Calculated properties

crystal	symmetry	system	experiment	functional	calculated energy gap [eV]
CsK2BiF6	R3	pressurized to 3 GPa	-	HSE06	6.2
Ti2V3C4	C2/m	-	-	BLYP	0.0
Sr2CrWO6 double perovskite	I4/m	-	-	HSE06	0.0
TiRu3	Pm-3m	-	-	rSCAN	0.0
α-quartz SiO2	-	-	band gap 9.0 eV (quartz, approximate)	PBEsol	5.7
HfSi2O6	Cm	-	-	HSE06	4.5
La2Y2O4TeSe	Amm2	-	-	optB88-vdW	2.1
In4Al4SbAs7	R3m	-	-	HISS+SOC	0.4
Rb2ThBr2I4	C2/m	on the lattice of Cs2ThBr2I4	-	TASK	4.1
BeCd2Zn2Te5	R3m	-	-	HISS	2.2
InCu2Sn4	R-3m	-1% biaxial strain in the (11-20) plane	-	PBEsol	0.0
BiSeBr	P21/m	strained +3.38% in shear between [010] and [100]	unstrained BiSeBr (Pnma): optical gap 1.5 eV (light polarised E parallel to c)	r²SCAN-L	1.5
Sr2Li2AsPO8	Amm2	-	-	HSE06	5.6
Sr2WO5	C2/c	+1.2% (001) biaxial strain	unstrained Sr2WO5 (Pna21): band gap 4.0 eV (powder, UV-vis diffuse reflectance)	r²SCAN	2.8
NaAgHgGeSSe3	P1	+2% biaxial strain in the (010) plane, other dimensions held	-	DSH+SOC	1.4
CsKSe	R-3m	-	-	HSE06	2.8
Al2BP3	P3m1	+1% axial strain in the [0001] direction	-	GW (G0W0@HSE06)	2.0
NaOsF6	R-3m	-	-	vdW-DF-C09	0.9
Ga2AlPAs2	I-4m2	-	-	HSE06	2.2
Ta3Rh	Pm-3n	-	band gap 0 eV (A15, a metal, no gap)	HISS+SOC	0.0
MgHf2In	Fm-3m	-	-	r²SCAN	0.0
RbBaHgBi	F-43m	on the lattice of KBaHgBi	-	HSE06	1.0
BaLaCoSe4	I4mm	-	-	PBEsol+SOC	0.0
NaAu3ZrTe4	P-43m	-	-	AM05+SOC	0.5